DFT results

Calculations on Hf3NbC4 (space group R-3m) with r2SCAN yield an E_form of -0.99 eV per atom.

With r2SCAN, we obtain for TiNi3-type ThPd3 an E_form of -0.95 eV per atom. Experiment gives it a formation enthalpy of -344.4 kJ/mol (high-temperature direct synthesis calorimetry).

Calculations on cubic SrMn7O12 with r2SCAN+U yield an E_form of -2.16 eV per atom.

With r2SCAN, we obtain for a random alloy of Cu2Hg0.5Fe0.5SiS4 (space group Pmn21) an E_form of -0.53 eV per atom.

With r2SCAN+rVV10, we obtain for Cs2MnVS4 (space group Fddd) an E_form of -1.35 eV per atom.

With r2SCAN, we obtain for Sr3WO6 (space group C2/m) an E_form of -2.97 eV per atom.

Calculations on Au2SiS3 (space group Cmc21) with r2SCAN+rVV10 yield an E_form of -0.34 eV per atom.

Calculations on a random mixed crystal of Au0.492Al0.508 (space group Fm-3m) with r2SCAN (remark: The cell didn't keep the structure that is given, since its atoms moved up to 2.1 Å from their sites and it was strained by 7%, so its values are those of a distorted form) yield an E_form of -0.24 eV per atom.

Calculations on ZrAl8C7 (space group R-3m) with r2SCAN yield an E_form of -0.32 eV per atom.

With r2SCAN+U, we obtain for a random mixed crystal of ZnVAlO4 (space group I41/amd) an E_form of -2.65 eV per atom.

With r2SCAN+rVV10, we obtain for IrBrCl2 (space group C2/m) an E_form of -0.64 eV per atom.

With r2SCAN, we obtain for Ca4PNSe (space group Cmcm) an E_form of -1.52 eV per atom.

Calculations on C6H8BKN4 (space group Cmc21) with r2SCAN+rVV10 yield an E_form of -0.15 eV per atom.

With r2SCAN, we obtain for a random mixed crystal of Nb3.667V1.333Se4 (space group I4/m) an E_form of -0.78 eV per atom.

Calculations on Bi4Si3O12 (space group I-43d) with r2SCAN yield an E_form of -2.18 eV per atom.

Calculations on β-BaV2(P2O7)2 with r2SCAN+U yield an E_form of -2.71 eV per atom.